compound	space group	functional	remark	highest zone-center phonon frequency [cm-1]	measured
AlSb	F-43m	LDA	without LO-TO splitting	317	highest zone-centre phonon 319 cm⁻¹ (infrared reststrahlen reflectivity)